At the WC level, rock-salt ScSe (Fm-3m, No. 225) shows a cell volume per atom of 19.7 Å3/atom. When ScSe (Fm-3m) is measured, the volume is 20.09 Å³/atom (diffraction).
According to PBEsol, RhLa2CaO6 (R-3, No. 148) ((0001) biaxial strain, ε = -0.75%) has a cell volume per atom of 13.2 Å3/atom.
According to r2SCAN+rVV10, Al2Ag3PdZr2 (P3m1, No. 156) has a cell volume per atom of 18.0 Å3/atom.
According to MACE-MPA-0 (machine-learned potential), Sn2SrRb2Te4 (C2/m, No. 12) has a cell volume per atom of 40.2 Å3/atom.
At the PBEsol level, SnZn2Co2Ge (Amm2, No. 38) shows a cell volume per atom of 15.4 Å3/atom.
At the PET-OMat-S+D3(BJ) (machine-learned potential) level, Ba2Ag4Sn2SeS5Te2 (P1) shows a cell volume per atom of 26.9 Å3/atom.
According to PBEsol, YAgSe2 (C2/m) (-3% biaxial strain in the (100) plane) has a cell volume per atom of 23.8 Å3/atom.
At the r²SCAN level, GaIn5Sb6 (C222, No. 21) ((010) biaxial strain, ε = +2%) shows a cell volume per atom of 34.8 Å3/atom.
According to PBEsol, Ti7C2N5 (C2/m, No. 12) (at p = 4 GPa) has a cell volume per atom of 9.3 Å3/atom.
At the BLYP level, Cu2RhTi (I4/mmm, No. 139) shows a cell volume per atom of 14.1 Å3/atom.
According to PBEsol+D3(BJ), Al4Ga4P5As3 (Pmm2, No. 25) (at p = 8 GPa) has a cell volume per atom of 19.3 Å3/atom.
According to r2SCAN-L, V5Ru3 (P4/mmm) has a cell volume per atom of 13.4 Å3/atom.
According to vdW-DF-cx, AuAg3La2 (Pmm2, No. 25) has a cell volume per atom of 23.4 Å3/atom.
According to PET-MAD-S 1.6 (machine-learned potential), ScMgNO (Pbcm, No. 57) (at p = 1.5 GPa) has a cell volume per atom of 12.1 Å3/atom.
According to r²SCAN, ZnAg4Sc5 (P4/mmm, No. 123) (-1.5% strain applied along the [110] axis) has a cell volume per atom of 19.5 Å3/atom.
At the r2SCAN-L level, CdIrNiGa (F-43m) shows a cell volume per atom of 14.8 Å3/atom.
According to SevenNet-0 (machine-learned potential), B7NP3As3 (R3m, No. 160) has a cell volume per atom of 11.8 Å3/atom.
At the SevenNet-l3i5 (machine-learned potential) level, NbZr4C5 (I4/m, No. 87) shows a cell volume per atom of 12.8 Å3/atom.
According to PBEsol, delafossite GaCuO2 (R-3m, No. 166) (+0.75% strain applied along the [11-20] axis) has a cell volume per atom of 11.0 Å3/atom. Experiment gives unstrained GaCuO2 (R-3m) a volume of 11.32 Å³/atom (diffraction).
At the MACE-MPA-0 (machine-learned potential) level, Sn5C4O (Immm) (+1.5% biaxial strain in the (001) plane) shows a cell volume per atom of 14.0 Å3/atom.
According to r²SCAN, MoFeO4 (Cmcm, No. 63) has a cell volume per atom of 13.3 Å3/atom.
According to HSEsol+SOC, Hf3N4 (Pnma, No. 62) has a cell volume per atom of 11.8 Å3/atom. Experimentally, Hf3N4 (I-43d) has a volume of 10.75 Å³/atom (diffraction).
According to PBEsol, Al2In3P5 (R3m, No. 160) ((11-20) biaxial strain, ε = -3%) has a cell volume per atom of 22.5 Å3/atom.
According to PBEsol, Ni5Pd2Fe (I4/mmm, No. 139) has a cell volume per atom of 11.6 Å3/atom.
According to r²SCAN, Re4Fe2PtNi3 (P4mm) has a cell volume per atom of 12.8 Å3/atom.
At the r2SCAN+rVV10 level, C2H6Zn (P2_1/c, No. 14) (at p = 4 GPa) shows a cell volume per atom of 7.5 Å3/atom.
At the rVV10 level, tetragonal urea (CH4N2O) (at p = 4 GPa) shows a cell volume per atom of 7.8 Å3/atom. Experimentally, CH4N2O (P-421m) at ambient pressure has a volume of 9.11 Å³/atom (293 K, diffraction).
According to PBEsol, Ga3AlMg4Ba4 (I4mm, No. 107) (-1.5% strain applied along the [110] axis) has a cell volume per atom of 29.6 Å3/atom.
According to PBEsol, Au3Mg4Sb (I4/mmm, No. 139) has a cell volume per atom of 18.7 Å3/atom.
According to HSE06, LiIn2BiSe2 (I-4m2) has a cell volume per atom of 30.0 Å3/atom.
At the r²SCAN level, SnCdCu2S2Se2 (Fmm2, No. 42) shows a cell volume per atom of 22.8 Å3/atom.
According to r²SCAN, Sb5Ga3As8 (Pmm2) has a cell volume per atom of 27.8 Å3/atom.